DFT results

| Crystal | Space group | lab value | Theory | Remark | net spin moment [μ_B/atom] |
|---|---|---|---|---|---|
| C15 GdFe2 | Fd-3m | saturation moment per atom 1.309 μB (polycrystal, 5 K, SQUID magnetometry) | DFT (r2SCAN) | - | 1.15 |
| Pb2MnO4 | P-421c | - | r2SCAN+rVV10 | in its own antiferromagnetic order | 0.00 |
| EuVO4 | I41/amd | - | r2SCAN+rVV10 | - | 1.00 |
| cubic vanadium nitride | - | - | DFT-PBE | - | 0.00 |
| La3Ni | Pnma | - | vdW-DF3-opt2 | - | 0.00 |
| Pd<sub>2</sub>TiIn | Fm-3m | - | r2SCAN+D3 | - | 0.00 |
| CsGdCdSe<sub>3</sub> | Cmcm | - | vdW-DF3-opt2 | in its own antiferromagnetic order | 0.00 |
| AlB2-type uranium diboride | - | - | vdW-DF2 | - | 0.35 |
| CoGa<sub>3</sub> | P4<sub>2</sub>/mnm | - | B3LYP | - | 0.00 |
| B1 niobium carbide | - | - | HSE06+D3 | - | 0.00 |
| EuZn<sub>2</sub>P<sub>2</sub> | P-3m1 | saturation moment per atom 1.4 μB (trigonal anti-La2O3 (CaAl2Si2) type, single crystal, in a saturating field, magnetisation versus field) | r2SCAN0 | - | 1.40 |
| tetragonal URu₂Si₂ | #139 | - | DFT-PBEsol | in its own antiferromagnetic order | 0.00 |
| YGa | Cmcm | - | vdW-DF2 | - | 0.00 |
| corundum-type titanium(III) oxide | R-3c | - | optB86b-vdW | - | 0.00 |
| CeAl<sub>2</sub> (cerium dialuminide) | Fd-3m | - | BLYP | - | 0.33 |
| CrF<sub>2</sub> (chromium(II) fluoride) | P2<sub>1</sub>/c | - | PBE+U | in its own antiferromagnetic order | 0.00 |
| Th3P4-type La<sub>3</sub>S<sub>4</sub> | - | - | rev-vdW-DF2 | - | 0.00 |
| cubic perovskite barium iridate | - | BaIrO3 (9-layer polytype, C2/m): saturation moment per atom 0.006 μB (5 K, magnetisation) | RPBE | in its own antiferromagnetic order | 0.00 |
| YbPO<sub>4</sub> (ytterbium phosphate) | I4<sub>1</sub>/amd | - | RPBE | - | 0.17 |
| cementite (Fe3C) | Pnma | saturation moment per atom 1.2 μB (cementite, 291 K, average per Fe atom at 18 C) | vdW-DF3-opt2 | - | 1.31 |
| ZrIr | Pm-3m | - | rVV10 | - | 0.00 |
| Mo<sub>5</sub>Ge<sub>3</sub> | P6<sub>3</sub>/mcm | - | DFT (r2SCAN) | - | 0.09 |
| tetragonal thulium nickel borocarbide | I4/mmm, #139 | - | DFT (LDA) | 4f moments left out | 0.00 |
| ilmenite nickel titanate | R-3 | saturation moment per atom 0.446 μB (in a saturating field, 1.5 K, pulsed-field magnetisation) | r2SCAN+D3 | in its own antiferromagnetic order | 0.00 |
| KV4O10 | Cmcm | - | BLYP | it relaxed far from the starting structure; in its own antiferromagnetic order | 0.00 |
| double perovskite Sr<sub>2</sub>YbNbO<sub>6</sub> | - | - | revPBE+D3 | - | 0.10 |
| zircon gadolinium vanadate | - | - | DFT (r2SCAN) | in its own antiferromagnetic order | 0.00 |
| ZnCr<sub>2</sub>Se<sub>4</sub> | Fd-3m | saturation moment per atom 0.8571 μB (spinel, 2 K, magnetisation) | BLYP | - | 0.86 |
| Co4Nb2O9 | P-3c1 | - | r2SCAN+rVV10 | in its own antiferromagnetic order | 0.00 |
| Na2IrO3 | C2/m | - | DFT-PBEsol | - | 0.17 |
| distorted rutile molybdenum dioxide | - | - | r2SCAN+D4 | - | 0.00 |
| orthorhombic tungsten ditelluride | - | - | revPBE | it relaxed far from the starting structure | 0.00 |